r²SCAN run on F8 Fe2 Hf1 (I4̄2m, No. 121), (110)-oriented surface, film thickness 3.5 Å (remark: doubtful: the run may have ended in a false, metastable or unconverged electronic or spin state) finished: ionization potential (IP) = 6.84 eV
HISS run on S2 Zr1 (R3̄m, No. 166), freestanding sheet, 2-layer finished: ionization potential (IP) = 7.52 eV; vs measured: S2 Zr1 (P-3m1): ionisation energy 6.9 eV (single crystal, (001) face, photoemission threshold)
rVV10 run on CoC₄N₂H₈O₄ (C2/m, No. 12), freestanding sheet, layer count 1 finished: ionization potential (IP) = 4.79 eV
GGA-PBEsol run on Hg1 Te3 Zn2 (Cc, No. 9), (010)-oriented surface, film thickness 6.6 Å finished: ionization potential (IP) = 5.11 eV
HSE run on Mo1 S1 Te3 W1 (P2₁/m, No. 11), freestanding sheet, 2-layer finished: ionization potential (IP) = 4.68 eV
HISS run on GdSI, sheet finished: ionization potential (IP) = 7.59 eV
vdW-DF2 run on ZnSb2 (P21/c), (100) surface, 9.8 Å film finished: ionization potential (IP) = 4.37 eV
HSE run on H2 I1 Na3 (Immm, No. 71), (100)-oriented surface, film thickness 8.6 Å finished: ionization potential (IP) = 5.50 eV
GGA-PBEsol run on Mg2SSe (Pmmn), (100) surface, 7.5 Å film finished: ionization potential (IP) = 5.19 eV
HISS run on As2 Li4 Sr1 (R3̄m, No. 166), (112̄0)-oriented surface, film thickness 6.6 Å finished: ionization potential (IP) = 4.28 eV
GGA-PBEsol run on Cl2 N2 S3, As_S (site 3 of 3) in a sheet, 1-in-15 replacement (remark: doubtful) finished: ionization potential (IP) = 5.45 eV
r²SCAN run on Mo2 Se1 Te3 (P2/m, No. 10), freestanding sheet, layer count 1 (remark: doubtful) finished: ionization potential (IP) = 4.97 eV
GGA-PBEsol run on La2FeAlO6 (I4/m), (100) surface, 10.8 Å film (remark: not the ground state) finished: ionization potential (IP) = 4.75 eV
DFT-LDA run on Cd2 Pb1 Se3 (C2/c, No. 15), (010)-oriented surface, film thickness 6.2 Å finished: ionization potential (IP) = 4.55 eV
r²SCAN+SOC run on CsIF6 (R-3), (11-20) surface, 12.2 Å film finished: ionization potential (IP) = 7.67 eV
MS1 run on WMo4S4Se6, Te substituting for Se (site 1 of 6) in a sheet, 1 in 12 (remark: doubtful) finished: ionization potential (IP) = 5.71 eV
DFT-LDA run on Cu1 S1 Tl1 (P4/nmm, No. 129), freestanding sheet, 2-layer finished: ionization potential (IP) = 3.48 eV
rVV10 run on In2 Te3 (C2/m, No. 12), freestanding sheet, 2-layer finished: ionization potential (IP) = 5.00 eV
r²SCAN run on F6 Re1 Zn1 (R3̄, No. 148), (112̄0)-oriented surface, film thickness 10.3 Å finished: ionization potential (IP) = 6.22 eV
optB88-vdW run on ScAlN2 (P3m1), (11-20) surface, 8.3 Å film finished: ionization potential (IP) = 4.43 eV
HSEsol run on Pb5 S2 Se3 (Immm, No. 71), (100)-oriented surface, film thickness 8.5 Å finished: ionization potential (IP) = 5.09 eV
TASK run on Rb2UO4 (I4/mmm), (100) surface, 6.5 Å film finished: ionization potential (IP) = 2.54 eV
r²SCAN run on Ti3In2Se6 (C2/m), (010) surface, 5.3 Å film finished: ionization potential (IP) = 4.67 eV
r²SCAN+rVV10 run on Ba1 Cl2 O6 (Fdd2, No. 43), (010)-oriented surface, film thickness 10.0 Å finished: ionization potential (IP) = 7.36 eV
HSE run on NiCuC4N4, sheet (remark: doubtful: the run may have ended in a false, metastable or unconverged electronic or spin state) finished: ionization potential (IP) = 6.18 eV
DFT-LDA run on Sn2Pt2SSe7 (Cm), sheet, 2 layers (remark: doubtful) finished: ionization potential (IP) = 5.83 eV
r²SCAN run on Ag1 La1 Se1 Te1 (R3̄m, No. 166), (112̄0)-oriented surface, film thickness 11.8 Å finished: ionization potential (IP) = 4.70 eV
GGA-PBEsol run on ZnGeO3 (Pnma), (001) surface, 7.5 Å film finished: ionization potential (IP) = 7.08 eV
GGA-PBEsol run on orthorhombic KCN (Pmmn, No. 59), (001)-oriented surface, film thickness 10.5 Å finished: ionization potential (IP) = 6.31 eV
r²SCAN run on GaBNP (P3m1), (11-20) surface, 6.4 Å film finished: ionization potential (IP) = 5.49 eV
LDA+SOC run on 2H-CdI₂ (P3̄m1, No. 164), freestanding sheet, 2-layer finished: ionization potential (IP) = 6.06 eV
HSE run on Ga1 Mo1 O4 (I4₁md, No. 109), (110)-oriented surface, film thickness 9.2 Å finished: ionization potential (IP) = 5.78 eV